{"formula": "Pd2Ag7 intermetallic", "sg": "P-31m", "case": "(10-10) surface plane, slab thickness = 12.8 Å", "xc": "PBEsol", "remark": "doubtful", "density of states within about 0.2 eV of the Fermi level [states/eV per atom]": 0.400}
{"formula": "6H-barium ruthenium trioxide", "sg": "P63/mmc", "case": "lanthanum replacing barium (site 1 of 2), 1 of 6 replaced", "xc": "HISS", "remark": "doubtful", "density of states within about 0.4 eV of the Fermi level [states/eV per atom]": 0.173}
{"formula": "PbSnSSe", "sg": "Cm", "case": "phosphorus replacing sulfur (site 1 of 2), 1 of 9 replaced", "xc": "HSE06", "remark": "doubtful", "substitution energy [eV]": 1.46}
{"formula": "zinc tin trioxide", "sg": "R32", "case": "neutral hydrogen in an interstitial position, relative to the pure elements, supercell of 40 atoms", "xc": "r²SCAN+D3(BJ)-ATM", "formation energy [eV]": 1.35}
{"formula": "CrCu8 intermetallic", "sg": "I4/mmm", "xc": "r²SCAN", "volume [Å³/atom]": 11.9}
{"formula": "europium magnesium hydride (EuMg2H6)", "sg": "P4/mmm", "case": "lead replacing magnesium, 1 of 8 replaced", "xc": "PBEsol", "remark": "doubtful", "net spin moment of the cell [μB]": 27.85, "largest spin moment on one atom [μB]": 6.637}
{"formula": "Mn2FeGa intermetallic", "sg": "F-43m", "case": "(110) surface plane, slab thickness = 4.0 Å", "xc": "HISS", "remark": "doubtful", "work function [eV]": 4.39}
{"formula": "TiPtAu7", "sg": "Imm2", "xc": "HISS", "calculated band gap [eV]": 0.00}
{"formula": "SrLa2CuAg5 intermetallic", "sg": "Amm2", "xc": "r²SCAN", "formation energy [eV/atom]": -0.25}
{"formula": "niobium aluminum carbide (Nb3Al2C)", "sg": "P4132", "case": "thallium replacing aluminum, 1 of 8 replaced", "xc": "SOGGA", "substitution energy [eV]": 1.38}
{"formula": "SrAgO2", "sg": "C2/m", "xc": "N12-SX", "remark": "doubtful", "mean electron effective mass [m_e]": 0.53}
{"formula": "YMnCo4 intermetallic", "sg": "F-43m", "case": "iron replacing manganese, 1 of 4 replaced", "xc": "rev-vdW-DF2", "remark": "doubtful: it includes the strain energy of another functional's geometry", "substitution energy [eV]": 0.15}
{"formula": "LaYPdCu intermetallic", "sg": "F-43m", "case": "(110) surface plane, slab thickness = 7.5 Å", "xc": "r²SCAN", "work function [eV]": 2.97}
{"formula": "magnesium scandium molybdenum oxide (MgSc2MoO6)", "sg": "R3", "case": "neutral interstitial scandium, 40-atom supercell", "xc": "WC", "net spin moment of the cell [μB]": 9, "largest spin moment on one atom [μB]": 1.954}
{"formula": "titanium chromium aluminum carbide (TiCrAlC)", "sg": "P-6m2", "case": "neutral aluminum-on-chromium antisite defect, relative to the pure elements, supercell of 32 atoms", "xc": "r²SCAN", "remark": "doubtful: the cells may be in different spin or electronic states, so their differences needn't come from the stated change", "formation energy [eV]": -0.77}
{"formula": "alpha-germanium(II) telluride", "experimental value": "a = 4.156, c = 10.663 Å (rhombohedral)", "xc": "r²SCAN", "lattice constant a [Å]": 4.186, "lattice constant c [Å]": 11.10}